{"formula": "strontium hexaboride", "sg": "Pm-3m, #221", "xc": "r2SCAN", "cell volume per atom [A^3/atom]": 10.5}
{"formula": "tin monophosphide", "sg": "P-3m1, #164", "xc": "r2SCAN", "cell volume per atom [A^3/atom]": 25.4}
{"formula": "InSb2Se4Cl", "sg": "C2/m", "xc": "r2SCAN", "cell volume per atom [A^3/atom]": 28.2}
{"formula": "Cu2Al2TeSe3", "sg": "C2, #5", "xc": "HSE06", "cell volume per atom [A^3/atom]": 23.3}
{"formula": "hafnium oxysulfide", "sg": "Pnma, #62", "xc": "r2SCAN+rVV10", "cell volume per atom [A^3/atom]": 14.3}
{"formula": "FeInO3", "sg": "Pnma", "experiment": "FeInO3 (P63/mmc): volume 11.67 Å³/atom (296 K, diffraction)", "xc": "r2SCAN+U", "cell volume per atom [A^3/atom]": 10.8}
{"formula": "TiTaO4", "sg": "Cmmm, #65", "xc": "r2SCAN", "cell volume per atom [A^3/atom]": 11.2}
{"formula": "Cu3TeSe2", "sg": "Imm2", "xc": "PBEsol", "cell volume per atom [A^3/atom]": 19.9}
{"formula": "Cu3ScGa2O6", "sg": "C2/m, #12", "xc": "r2SCAN+U", "cell volume per atom [A^3/atom]": 11.5}
{"formula": "Na2Li2BaBi2", "sg": "R-3m, #166", "xc": "HSE06+D3", "cell volume per atom [A^3/atom]": 27.1}
{"formula": "KAlTe2", "sg": "I4/mcm, #140", "xc": "r2SCAN+rVV10", "cell volume per atom [A^3/atom]": 31.7}
{"formula": "V6Si2O13", "sg": "P-1, #2", "xc": "r2SCAN+U", "cell volume per atom [A^3/atom]": 11.3}
{"formula": "ordered NiGa0.75Al0.25", "sg": "Im-3m, #229", "xc": "r2SCAN", "cell volume per atom [A^3/atom]": 11.9}
{"formula": "BaBi", "sg": "P-62m, #189", "xc": "r2SCAN+rVV10", "cell volume per atom [A^3/atom]": 44.9}
{"formula": "chalcopyrite BeGeAs2", "xc": "r2SCAN", "cell volume per atom [A^3/atom]": 19.8}
{"formula": "hexagonal yttrium disilicide", "experiment": "volume 17.71 Å³/atom (diffraction)", "xc": "rev-vdW-DF2", "cell volume per atom [A^3/atom]": 19.0}
{"formula": "Mg2Ir3Ge5", "sg": "I-43m, #217", "xc": "r2SCAN", "cell volume per atom [A^3/atom]": 16.8}
{"formula": "MgMnB4", "sg": "Pbam, #55", "xc": "HSE06", "cell volume per atom [A^3/atom]": 8.7}
{"formula": "Mo2RuAl4B2", "sg": "Pmmn, #59", "xc": "r2SCAN", "cell volume per atom [A^3/atom]": 12.3}
{"formula": "BeZnSnGeP4", "sg": "I-4, #82", "xc": "r2SCAN", "cell volume per atom [A^3/atom]": 19.9}
{"formula": "YScTe2Se2", "sg": "P-1", "xc": "r2SCAN", "cell volume per atom [A^3/atom]": 27.9}
{"formula": "Na8CaPdSc4O12", "sg": "P-1, #2", "xc": "r2SCAN+rVV10", "cell volume per atom [A^3/atom]": 12.4}
{"formula": "LiMg2SbP", "sg": "Cmcm, #63", "xc": "rev-vdW-DF2", "cell volume per atom [A^3/atom]": 22.7}
{"formula": "K2BaTe", "sg": "I4/mmm", "xc": "r2SCAN+rVV10", "cell volume per atom [A^3/atom]": 59.2}
{"formula": "CoNi2Ga2Ge", "sg": "Cmmm, #65", "xc": "r2SCAN", "cell volume per atom [A^3/atom]": 13.8}
{"formula": "K2ThCl6", "sg": "Pbcn", "xc": "r2SCAN+rVV10", "cell volume per atom [A^3/atom]": 27.6}
{"formula": "Bi8Ni8O23", "sg": "Pmc21, #26", "xc": "r2SCAN+U", "cell volume per atom [A^3/atom]": 12.7}
{"formula": "NaYSnTe3", "sg": "C2/m, #12", "xc": "r2SCAN+rVV10", "cell volume per atom [A^3/atom]": 31.4}
{"formula": "La3MgSb5", "sg": "P63/mcm", "xc": "r2SCAN", "cell volume per atom [A^3/atom]": 28.7}
{"formula": "PdCdAs", "sg": "I4/mmm, #139", "xc": "r2SCAN", "cell volume per atom [A^3/atom]": 18.9}
{"formula": "CaMnGe", "sg": "Pnma", "experiment": "CaMnGe (P4/nmm): volume 21.68 Å³/atom (diffraction)", "xc": "r2SCAN", "cell volume per atom [A^3/atom]": 21.0}
{"formula": "LaZnGa2AlP4O", "sg": "P3m1", "xc": "PBEsol", "cell volume per atom [A^3/atom]": 19.5}